At the B3LYP level, cubic SiI4 (silicon tetraiodide) (space group Pa-3) (remark: it relaxed far from the starting structure) shows a volume of 200.0 Å³ per atom. Experiment gives SiI4 (Pa-3) a volume of 42.98 Å³/atom (diffraction).
According to r2SCANh, Na2Ti2As2O (space group I4/mmm) has a computed least direct gap of 0.70 eV.
At the revTPSS level, zinc blende mercury telluride shows an isotropic shear modulus of 13.1 GPa, an isotropic Young's modulus of 35.1 GPa, an isotropic Poisson's ratio of 0.344, an elastic constant C11 of 47.2 GPa, an elastic constant C12 of 32.6 GPa and an elastic constant C13 of 32.6 GPa. Experiment gives it a shear modulus of 14.6 GPa (290 K, Hill average from single-crystal stiffnesses), a Young's modulus of 39.4 GPa (290 K, Hill average from single-crystal stiffnesses), a Poisson's ratio of 0.35 (290 K, Hill average from single-crystal stiffnesses), a C11 of 54.8 GPa (zincblende, 290 K) and a C12 of 38.1 GPa (zincblende, 290 K).
At the DFT-PBE level, cubic Ni2VGa (space group Fm-3m) shows a lattice constant a of 5.807 Å. As measured, it has a = 5.806 Å (diffraction).